compound & space group & system & experiment & theory & calculated direct band gap [eV] \\
\hline
NaCl-type magnesium telluride & - & ε$_{biax}$ = +1% in the (001) plane & unstrained MgTe (F-43m): band gap 3.6 eV & GW (G0W0 from PBE) & 3.042 \\
AlB$_2$N$_3$ & P6$_3$mc, hexagonal & - & - & GW (G0W0 from PBEsol) & 6.699 \\
CuGaCl$_4$ & C2/m, monoclinic & - & - & PBE+D3(BJ) & 0.726 \\
HgZn$_2$SeTe$_2$ & P3m1, trigonal & ε$_{biax}$ = +4.5% in the (10$\bar{1}$0) plane & - & r2SCANh & 0.641 \\